Experimentally, Fe3Al2Si3 (P-1) has a band gap of 0.18 eV (polycrystal, Arrhenius plot of resistivity). HSE06 gives Fe3Al2Si3 (iron aluminum silicide) (P-1, #2) a calculated largest gap near EF of 0.964 eV and a calculated E_gap (HOMO-LUMO) of 0.964 eV. optB86b-vdW predicts that the (001) surface of rock-salt ZrN (Fm-3m) (9.1 Å film) has a D(E) averaged from about 0.2 eV below to about 0.2 eV above EF of 0.473 states/eV per atom.